## Cd4HgSe5 (R3m, No. 160)
HSE06 results
computed smallest direct band-gap energy Eg,dir: 0.98 eV

## In2SiTe (I-42d, No. 122)
HSE06+D3 results
computed smallest direct band-gap energy Eg,dir: 1.27 eV
density: 5.24 g/cc
energy relative to competing phases: 121 meV per atom

## scheelite-type VLuO4
HSE06 results
computed smallest direct band-gap energy Eg,dir: 4.18 eV
experimental value: VLuO4 (I41/amd): band gap 3.76 eV (optical absorption)

## AlZnPS (R3m, No. 160)
HSEsol results
computed smallest direct band-gap energy Eg,dir: 3.03 eV
density: 3.27 g/cc
energy relative to competing phases: -5 meV per atom

## SrLi2Br4 (Pnma, No. 62)
HSE06 results
computed smallest direct band-gap energy Eg,dir: 5.41 eV
computed band-gap energy (incl. SOC): 5.29 eV

## SrLa2Te4 (I-42d)
HSE06 results
computed smallest direct band-gap energy Eg,dir: 1.92 eV
density: 6.27 g/cc
energy relative to competing phases: 7 meV per atom

## TlAsO2 (Cc)
HSE06 results
computed smallest direct band-gap energy Eg,dir: 3.51 eV

## WZrO4 (I4_1/amd, No. 141)
r²SCAN+U results
computed smallest direct band-gap energy Eg,dir: 3.07 eV
computed band-gap energy (incl. SOC): 2.74 eV